* LaYO2Te in #107: DFT (r2SCAN) theoretical minimum direct band gap 2.726 eV
* Au2I4BrCl in #6, keeping the Cu2I4BrCl lattice: DFT (r2SCAN) theoretical minimum direct band gap 0.948 eV
* C4H7BrClNS2 in #9: HSE06+D3 theoretical minimum direct band gap 3.580 eV
* reidite (zirconium orthosilicate) in #88, at a pressure of 4 GPa: DFT (LDA) theoretical minimum direct band gap 4.323 eV
* Ge2HfSiO8 in #47, keeping the Ge2TiSiO8 lattice: TPSS theoretical minimum direct band gap 2.081 eV
* SiNH6F in R3m, at 1 GPa: HSE06+D3 theoretical minimum direct band gap 6.592 eV, optical transition energy (median) 12.07 eV
* In2Ge2O5 in #164: SG4 (remark: doubtful: the gap is so narrow that the bands may be crossed or inverted) theoretical minimum direct band gap 0.305 eV
* B4SbAs3 in #215: DFT (LDA) theoretical minimum direct band gap 1.124 eV
* Sn4HfS4Se6 in #156, keeping the Sn4GeS4Se6 lattice: DFT (LDA) theoretical minimum direct band gap 0.930 eV
* Sr6N2BiAs in #225, keeping the Sr6N2BiSb lattice: optB88-vdW theoretical minimum direct band gap 0.283 eV
* Pb5Sn2Se7 in #71, Immm ordered phase, 48% dissimilar pairs: hybrid DFT (HSE06) theoretical minimum direct band gap 0.357 eV
* aluminum antimonide: GW (G0W0 from PBE) theoretical minimum direct band gap 2.244 eV [lab value: smallest direct gap 2.22 eV]
* Bi2Se2Te in #160, +2% (0001) biaxial strain: PBE0 theoretical minimum direct band gap 1.157 eV [lab value: unstrained Bi2Se2Te (alloy, R-3m): band gap 0.25 eV (ARPES at 10-80 K)]
* HgSb2SeSCl2 in #8, (100) biaxial strain, ε∥ = +2%, ε⊥ = 0: rSCAN theoretical minimum direct band gap 1.581 eV
* HfZrMo4O16 in #12, uniaxial [100] strain of +1%: DFT (r2SCAN) theoretical minimum direct band gap 3.287 eV
* Hf4ZrSe10, sheet, +3% biaxial strain in its plane: HISS+SOC theoretical minimum direct band gap 2.391 eV
* MgLiCuSnSTe3 in #1: hybrid DFT (HSE06) theoretical minimum direct band gap 1.445 eV, optical transition energy (median) 5.290 eV
* OsAsP in #10: B1WC theoretical minimum direct band gap 1.787 eV
* hcp argon in #194: DD-r²SCANH theoretical minimum direct band gap 14.45 eV [lab value: Ar (solid, Fm-3m): band gap 14.16 eV]
* CuSiBiS in #160: hybrid DFT (HSE06) theoretical minimum direct band gap 1.143 eV, optical transition energy (median) 4.111 eV
* MgZnSn2P4O16 in #12: DD-PBE0 theoretical minimum direct band gap 6.443 eV
* In3Al2Ga2N2As5 in #8: AK13 theoretical minimum direct band gap 0.353 eV
* NaLa2TlSe4 in P2/m: hybrid DFT (HSE06) theoretical minimum direct band gap 2.432 eV, hole effective mass mh* harmonically averaged over directions 0.328 m₀
* Sb2STe2 in #10: B3PW91 theoretical minimum direct band gap 1.035 eV, optical transition energy (median) 2.628 eV
* chalcopyrite zinc tin antimonide: HISS theoretical minimum direct band gap 0.905 eV [lab value: band gap 0.4 eV (chalcopyrite)]
* ZrSi4C5 in #156: GW (G0W0 from r²SCAN) theoretical minimum direct band gap 1.564 eV
* CdHgS2 in #160, -0.75% (10-10) biaxial strain: DFT (r2SCAN) theoretical minimum direct band gap 0.496 eV
* kesterite Ag2ZnSiS4, -3% (001) biaxial strain: DFT-PBEsol theoretical minimum direct band gap 1.694 eV [lab value: unstrained Ag2ZnSiS4 (Pc): optical gap 3.28 eV (at an unstated temperature, by diffuse reflectance spectroscopy)]
* NaIF6 in #166: DFT-PBEsol theoretical minimum direct band gap 3.820 eV
* Mg8SSe7 in #156: MS1 theoretical minimum direct band gap 3.624 eV
* Ca2AsH in P4/nmm, on the lattice of Ca2SbH: PBE0 theoretical minimum direct band gap 3.039 eV
* C2H2N2S2 in #61: r²SCAN+D3(BJ)-ATM theoretical minimum direct band gap 3.064 eV